Formula & Symmetry & Case & Functional & Remark & Result & experiment \\
\hline
NbMoReWS8 & Pmm2 & - & PBE+D3(BJ) & - & density of states within about 0.4 eV of the Fermi energy 0.358 states/eV per atom & - \\
ScTaPt2Ga2 & Pmc21 & - & r2SCAN & - & density of states within about 0.4 eV of the Fermi energy 0.591 states/eV per atom & - \\
Si7C & C2/m & +2.25% biaxial strain in the (001) plane & r2SCAN & - & density of states within about 0.4 eV of the Fermi energy 0.065 states/eV per atom; strain energy 12.90 meV per atom; average in-plane normal stress (+ tensile, − compressive) 5.120 GPa & - \\
Co$_8$TiNb$_2$Ta & P3m1, #156 & uniaxially strained by +1% along [0001] & PBE & - & density of states within about 0.4 eV of the Fermi energy 1.500 states/eV per atom; spin polarization P close to the Fermi level -9.69 %; highest spin magnetic moment among all atomic sites 0.777 Bohr magnetons; strain energy 1.219 meV per atom; tension-positive uniaxial stress 2.949 GPa & - \\
Ta$_4$BC & P4/mcc, #124 & - & optB88-vdW & - & density of states within about 0.4 eV of the Fermi energy 0.436 states/eV per atom & - \\
YMn6Sn6 & P6/mmm & +2.4% uniaxial strain along [0001] & PW91 & - & density of states within about 0.4 eV of the Fermi energy 0.612 states/eV per atom; spin polarization P close to the Fermi level -19.10 %; highest spin magnetic moment among all atomic sites 2.394 Bohr magnetons & unstrained YMn6Sn6 (P6/mmm): ordered moment = 1.95 μB (single crystal, for Mn, 1.5 K, single-crystal neutron diffraction) \\
Zn$_5$MnO$_6$ & P3m1, #156 & - & PBE & - & density of states within about 0.4 eV of the Fermi energy 0.057 states/eV per atom; spin polarization P close to the Fermi level 66.35 %; highest spin magnetic moment among all atomic sites 4.318 Bohr magnetons & - \\
Ga$_3$B$_3$N$_5$As & P3m1, #156 & +1.5% biaxial strain parallel to (0001) & rev-vdW-DF2 & - & density of states within about 0.4 eV of the Fermi energy 0.124 states/eV per atom; strain energy 5.695 meV per atom; average in-plane normal stress (+ tensile, − compressive) 6.104 GPa & - \\
Fe$_2$Ti$_2$Ba$_2$As$_4$O & I4/mmm, #139 & - & PBE & - & density of states within about 0.4 eV of the Fermi energy 0.651 states/eV per atom & - \\
LaYCo4Cu4As4 & Pm & - & PBEsol & - & density of states within about 0.4 eV of the Fermi energy 0.803 states/eV per atom; spin polarization P close to the Fermi level -16.98 %; highest spin magnetic moment among all atomic sites 0.786 Bohr magnetons & - \\
MoTa$_5$C$_3$N$_3$ & P3m1, #156 & - & revPBE & - & density of states within about 0.4 eV of the Fermi energy 0.348 states/eV per atom & - \\
VWB4 & P-6m2 & - & vdW-DF-C09 & - & density of states within about 0.4 eV of the Fermi energy 0.301 states/eV per atom & - \\
Hf$_3$W$_4$Si$_5$ & Cm, #8 & -1.5% biaxial strain parallel to (001) & PBE & - & density of states within about 0.4 eV of the Fermi energy 0.494 states/eV per atom; strain energy 6.363 meV per atom; average in-plane normal stress (+ tensile, − compressive) -4.150 GPa & - \\
PdNiOSe & Cm, #8 & - & r2SCAN & - & density of states within about 0.4 eV of the Fermi energy 0.539 states/eV per atom & - \\
Al$_8$Fe$_4$Zr & I4/mmm, #139 & magnetic moments reversed on every other (110) plane & LAK & - & density of states within about 0.4 eV of the Fermi energy 0.431 states/eV per atom; highest spin magnetic moment among all atomic sites 2.162 Bohr magnetons & - \\
Mn2SSe & R-3m & spins alternating (10-10) planes & PBE & - & density of states within about 0.4 eV of the Fermi energy 0.415 states/eV per atom; highest spin magnetic moment among all atomic sites 4.087 Bohr magnetons; E − E$_{FM}$ (FM-initialized reference) -28.78 meV per Mn atom & - \\
orthorhombic MgAg$_{2}$SiTe$_{4}$ & #40 & - & PBEsol & doubtful & density of states within about 0.4 eV of the Fermi energy 0.318 states/eV per atom & - \\
Li$_5$In$_3$O$_4$ & Pm, #6 & 4 GPa & PBEsol & - & density of states within about 0.4 eV of the Fermi energy 0.107 states/eV per atom & - \\
Hf5NbC6 & C2/m & +2.4% biaxial strain in the (001) plane, other dimensions held & r2SCAN & - & density of states within about 0.4 eV of the Fermi energy 0.170 states/eV per atom; strain energy 27.13 meV per atom; average in-plane normal stress (+ tensile, − compressive) 14.29 GPa & - \\
Al$_7$LaN$_8$ & P4/mmm, #123 & same cell size and shape as InAl$_7$N$_8$ & vdW-DF-C09 & - & density of states within about 0.4 eV of the Fermi energy 0.077 states/eV per atom & - \\
Fe & I4/mmm, #139 & +2% biaxial strain parallel to (001) & SCAN & - & density of states within about 0.4 eV of the Fermi energy 1.170 states/eV per atom; highest spin magnetic moment among all atomic sites 2.446 Bohr magnetons & unstrained Fe (fcc, Fm-3m): ordered moment = 0.7 μB (for Fe, metastable fcc phase) \\
Zn$_3$O$_4$ & Fd$\bar{3}$m, #227 & - & revPBE & - & density of states within about 0.4 eV of the Fermi energy 0.824 states/eV per atom & - \\
RuWS$_4$ & P2$_1$/c, #14 & 5 GPa & LDA & - & density of states within about 0.4 eV of the Fermi energy 0.634 states/eV per atom & - \\
VLiF$_4$ & I4$_1$md, #109 & +3.6% biaxial strain parallel to (100) & PBE & doubtful & density of states within about 0.4 eV of the Fermi energy 0.496 states/eV per atom; spin polarization P close to the Fermi level 100 % & - \\
TaSi$_2$CGe$_2$ & P3m1, #156 & -3% biaxial strain parallel to (0001) & PBE & - & density of states within about 0.4 eV of the Fermi energy 0.378 states/eV per atom; strain energy 18.07 meV per atom; average in-plane normal stress (+ tensile, − compressive) -5.268 GPa & - \\
ordered TiGe$_{0.25}$Si$_{1.75}$ & C2, #5 & ε = +2.4% along [001], all other strain components zero & PBE & - & density of states within about 0.4 eV of the Fermi energy 0.393 states/eV per atom; strain energy 9.304 meV per atom; tension-positive uniaxial stress 8.283 GPa & - \\
MnFe2Ni3 & C2/m & -1.5% biaxial strain in the (100) plane & r2SCAN & - & density of states within about 0.4 eV of the Fermi energy 0.628 states/eV per atom; spin polarization P close to the Fermi level -44.58 %; highest spin magnetic moment among all atomic sites 3.339 Bohr magnetons & - \\
CuNi$_2$Mn & Cmmm, #65 & uniaxially strained by +1% along [100] & LDA & doubtful & density of states within about 0.4 eV of the Fermi energy 0.883 states/eV per atom & - \\
ordered Y$_5$Ge$_{1.5}$Si$_{1.5}$ & P$\bar{6}$2m, #189 & uniaxially strained by -2.25% along [0001] & PBEsol & doubtful: the average over energy may be far from the value at the Fermi level itself, and can even change the other way & density of states within about 0.4 eV of the Fermi energy 0.681 states/eV per atom & - \\
Ni7AuIn4 & P2/m & +3% shear strain between [100] and [010] & LDA & - & density of states within about 0.4 eV of the Fermi energy 0.704 states/eV per atom & - \\
CoIr$_7$Zr$_4$ & C2/m, #12 & - & PBEsol & - & density of states within about 0.4 eV of the Fermi energy 1.000 states/eV per atom & - \\
Sn$_2$Si$_4$CGe$_5$ & Cm, #8 & 2 GPa & r2SCAN & - & density of states within about 0.4 eV of the Fermi energy 0.099 states/eV per atom & - \\